Simulation summary

Within r2SCAN, a (010) film of MgCdS2 (about 13 Å thick) is found to have a calculated VBM–CBM gap of 1.75 eV.
Within r2SCAN, the (101) surface of PtAu5Ag4 (P4/mmm) (11.3 Å film) is found to have a calculated VBM–CBM gap of 0.00 eV.
Within PBEsol, the (100) surface of Mg2CdSe2Te (Cmc21) (19.6 Å film) is found to have a calculated VBM–CBM gap of 2.05 eV.
A (110) slab of VPd (P4/mmm) (3.8 Å thick) was studied in PBEsol, where its calculated VBM–CBM gap equals 0.00 eV.
TiNbVIr (F-43m) was studied in HSE06, where its calculated VBM–CBM gap equals 0.00 eV.
A (11-20) slab of MnCuGa (around 8 angstroms thick, outermost copper swapped out for silver) was studied in HSE06, where its calculated VBM–CBM gap equals 0.00 eV.
Within HSE06, BaMgH$_{4}$ (Cmcm) is found to have a calculated VBM–CBM gap of 3.26 eV.
A (110) slab of Mg$_{3}$Sc$_{4}$Ru (P4/mmm) (4.5 Å thick) was studied in BEEF-vdW, where its calculated VBM–CBM gap equals 0.00 eV.
Within HSE06, Th$_{4}$N$_{2}$Bi$_{2}$SO (C222) is found to have a calculated VBM–CBM gap of 0.62 eV.
Within HSE06, Ni$_{2}$GaS$_{3}$ (Cc) is found to have a calculated VBM–CBM gap of 0.00 eV.
Within HSE03, Sc$_{5}$Sb$_{4}$S (I4/mmm) is found to have a calculated VBM–CBM gap of 0.00 eV.
Within HSE06, the (010) surface of MgZn3S4 (Cm) (5.8 Å film) is found to have a calculated VBM–CBM gap of 3.94 eV. When Zn0.75Mg0.25S (alloy, P63mc) is measured, the band gap is 3.95 eV (film, 300 K, optical transmission).